Calculated properties

formula & symmetry & system & measured & method & remark & result \\
\hline
Fe2CoAlC & P4/mmm & at 1.5 GPa & - & GGA-PBEsol & - & unit-cell parameter a 3.692 Å; c-axis length 3.688 Å; density 6.924 g/cc; mean distance to the closest neighbouring atom 1.998 Å; shortest Al–X distance (X in the first shell) 2.609 Å; longest Al bond length in the first coordination shell 2.611 Å \\
In3Ga2P2As3 & Cm & - & - & GGA-PBEsol & - & unit-cell parameter a 13.66 Å; b lattice parameter 4.115 Å; c-axis length 10.10 Å; density 5.172 g/cc; mean distance to the closest neighbouring atom 2.471 Å; β angle of the conventional unit cell 119.4 degrees \\
2H-TaS2 & - & +2.4% uniaxial strain along [1-100] & unstrained TaS2 (P63/mmc): a = 3.316, c = 12.07 Å; unstrained TaS2 (hexagonal, P63/mmc): density 6.86 g/cm³ & r²SCAN+D3(BJ) & - & unit-cell parameter a 3.373 Å; c-axis length 12.07 Å; density 6.952 g/cc; mean distance to the closest neighbouring atom 2.465 Å; shortest S–X distance (X in the first shell) 2.465 Å; longest S bond length in the first coordination shell 2.489 Å \\
GaBr2 & C2/m & at 3 GPa & GaBr2 (phase not stated) at ambient pressure: density 3.471 g/cm³ & r²SCAN+rVV10 & - & unit-cell parameter a 9.380 Å; b lattice parameter 6.891 Å; c-axis length 5.249 Å; density 4.610 g/cc; mean distance to the closest neighbouring atom 2.351 Å; shortest Br–X distance (X in the first shell) 2.303 Å \\
Sr2ScAuO6 & Fm-3m & at 6 GPa & - & HSE06 & - & unit-cell parameter a 7.929 Å; density 6.837 g/cc; mean distance to the closest neighbouring atom 2.122 Å; shortest Sr–X distance (X in the first shell) 2.804 Å; longest Sr bond length in the first coordination shell 2.804 Å; volume change -3.416 % \\
V4ZnAlC2 & P-6m2 & +2% uniaxial strain along [1-100] & - & r²SCAN & - & unit-cell parameter a 2.939 Å; c-axis length 12.96 Å; density 5.546 g/cc; mean distance to the closest neighbouring atom 2.182 Å; shortest Al–X distance (X in the first shell) 2.738 Å; longest Al bond length in the first coordination shell 2.939 Å \\
Ru2NiAl2 & I4mm & -1.2% uniaxial strain along [001] & - & r²SCAN & - & unit-cell parameter a 2.969 Å; c-axis length 14.47 Å; density 8.198 g/cc; mean distance to the closest neighbouring atom 2.533 Å; shortest Ni–X distance (X in the first shell) 2.500 Å; longest Ni bond length in the first coordination shell 2.975 Å \\
KSrCO3F & P-6m2 & -3% biaxial strain in the (0001) plane & unstrained KSrCO3F (P-6m2): a = 5.26, c = 4.696 Å & GGA-PBEsol & - & unit-cell parameter a 5.081 Å; c-axis length 4.750 Å; density 3.218 g/cc; mean distance to the closest neighbouring atom 1.830 Å; shortest F–X distance (X in the first shell) 2.375 Å; longest F bond length in the first coordination shell 2.375 Å \\
Ga2S2Te & I4_1md & -3% biaxial strain in the (110) plane & - & HSE06 & - & unit-cell parameter a 7.117 Å; c-axis length 9.945 Å; density 4.373 g/cc; mean distance to the closest neighbouring atom 2.334 Å; shortest Ga–X distance (X in the first shell) 2.278 Å; longest Ga bond length in the first coordination shell 2.558 Å \\
CO2 & Pnma & at 1 GPa & - & HSE06+D3 & doubtful: two programs disagree under rVV10 & unit-cell parameter a 8.881 Å; volume change -9.741 % \\
NaClF & I4/mmm & +1.6% biaxial strain in the (110) plane & - & HSE06 & - & unit-cell parameter a 3.379 Å; c-axis length 19.13 Å; density 2.355 g/cc; mean distance to the closest neighbouring atom 2.196 Å; shortest Na–X distance (X in the first shell) 2.301 Å; longest Na bond length in the first coordination shell 2.422 Å \\
RhCo5Ni4 & P3m1 & -1.5% biaxial strain in the (0001) plane & - & GGA-PBEsol & - & unit-cell parameter a 2.462 Å; c-axis length 20.19 Å; density 9.913 g/cc; mean distance to the closest neighbouring atom 2.432 Å; shortest Ni–X distance (X in the first shell) 2.430 Å; longest Ni bond length in the first coordination shell 2.593 Å \\
In3AsSb2 & Cm & +1.6% uniaxial strain along [010] & - & GGA-PBEsol & - & unit-cell parameter a 6.480 Å; b lattice parameter 5.791 Å; c-axis length 8.371 Å; density 7.229 g/cc; mean distance to the closest neighbouring atom 2.894 Å; shortest In–X distance (X in the first shell) 2.817 Å \\
HgCN2 & P2_1/c & -1.5% biaxial strain in the (001) plane & HgCN2 (P21/c): a = 5.552 Å (diffraction by Liu et al., on the paper's own axes) & r²SCAN+rVV10 & - & unit-cell parameter a 5.391 Å; b lattice parameter 6.927 Å; c-axis length 6.738 Å; density 6.697 g/cc; mean distance to the closest neighbouring atom 1.443 Å; shortest Hg–X distance (X in the first shell) 2.109 Å \\
Au5Co & Cmmm & spins ferromagnetic & - & GGA-PBEsol & - & unit-cell parameter a 4.005 Å; b lattice parameter 12.02 Å; c-axis length 4.003 Å; density 17.98 g/cc; mean distance to the closest neighbouring atom 2.792 Å \\
Mg6SSeTe4 & P3m1 & - & - & HSE06 & - & unit-cell parameter a 4.425 Å; c-axis length 21.50 Å; density 3.494 g/cc; mean distance to the closest neighbouring atom 2.656 Å; shortest Se–X distance (X in the first shell) 2.563 Å; longest Se bond length in the first coordination shell 2.641 Å \\
AuCl3 & P2_1/c & at 1 GPa & AuCl3 (P21/c): a = 6.57, b = 11.04, c = 6.44 Å (X-ray cell quoted from Acta Cryst. 11, on the paper's own axes); AuCl3 (P21/c) at ambient pressure: density 4.67 g/cm³ & r²SCAN+D3(BJ) & - & unit-cell parameter a 6.300 Å; b lattice parameter 10.80 Å; c-axis length 6.147 Å; density 5.172 g/cc; mean distance to the closest neighbouring atom 2.282 Å; shortest Cl–X distance (X in the first shell) 2.258 Å \\
BaCuZn2 & Cmcm & - & - & r²SCAN & - & unit-cell parameter a 4.120 Å; b lattice parameter 11.76 Å; c-axis length 7.507 Å; density 6.058 g/cc; mean distance to the closest neighbouring atom 2.677 Å; shortest Zn–X distance (X in the first shell) 2.516 Å \\
C2HgN2 & I-42d & - & a = 9.71, c = 8.94 Å (F1_1 type), density 4 g/cm³ (tetragonal, 298 K) & HSE06+D3 & - & unit-cell parameter a 9.634 Å; c-axis length 8.992 Å; density 4.021 g/cc; mean distance to the closest neighbouring atom 1.332 Å \\
Y3Sc3In2N8 & P2/m & - & - & HSE06 & - & unit-cell parameter a 5.729 Å; b lattice parameter 3.319 Å; c-axis length 10.94 Å; density 6.011 g/cc; mean distance to the closest neighbouring atom 2.316 Å; β angle of the conventional unit cell 99.10 degrees \\
MoGe2 & P6_222 & -1.5% biaxial strain in the (0001) plane & unstrained MoGe2 (β, MoSi2 type, I4/mmm): density 8.91 g/cm³ (X-ray) & r²SCAN & - & unit-cell parameter a 4.734 Å; c-axis length 6.831 Å; density 9.065 g/cc; mean distance to the closest neighbouring atom 2.655 Å; shortest Mo–X distance (X in the first shell) 2.656 Å; longest Mo bond length in the first coordination shell 2.736 Å \\
Hf2NbS3Te3 & P3m1 & -3% biaxial strain in the (0001) plane & - & r²SCAN+D3(BJ) & - & unit-cell parameter a 3.570 Å; c-axis length 19.40 Å; density 7.202 g/cc; mean distance to the closest neighbouring atom 2.647 Å; shortest Nb–X distance (X in the first shell) 2.484 Å; longest Nb bond length in the first coordination shell 2.484 Å \\
Rb2AuCuSe2 & C2/m & - & - & GGA-PBEsol & - & unit-cell parameter a 15.07 Å; b lattice parameter 5.079 Å; c-axis length 5.225 Å; density 4.894 g/cc; mean distance to the closest neighbouring atom 2.682 Å; β angle of the conventional unit cell 90.82 degrees \\
InBi & P4/nmm & - & a = 5.015, c = 4.771 Å (B10) & r²SCAN & - & unit-cell parameter a 4.873 Å; c-axis length 5.310 Å; density 8.528 g/cc; mean distance to the closest neighbouring atom 3.087 Å; shortest Bi–X distance (X in the first shell) 3.087 Å; longest Bi bond length in the first coordination shell 3.087 Å \\